Calculated properties

Crystal	Symmetry	Case	Functional	Result	experimental value
Al₅Mg(010) slab	C2/m, No. 12	film thickness 8.8 Å	GGA-PBEsol	mean distance to the nearest neighbour 2.758 Å; distance between the film's outermost nuclei 7.431 Å; shortest distance between two atoms 2.707 Å	-
FeB-type hafnium monosilicide	-	-	SevenNet-0 (machine-learned potential)	volume 17.2 Å³ per atom	volume 16.97 Å³/atom (diffraction)
C2As2Te	P-3m1	-	LDA	density of states within about 0.2 eV of the Fermi level 0.229 states/eV per atom	-
Ti2VMoN2	Imm2	(100) surface, 6.0 Å film	GGA-PBEsol	surface energy 2.14 J/m²	-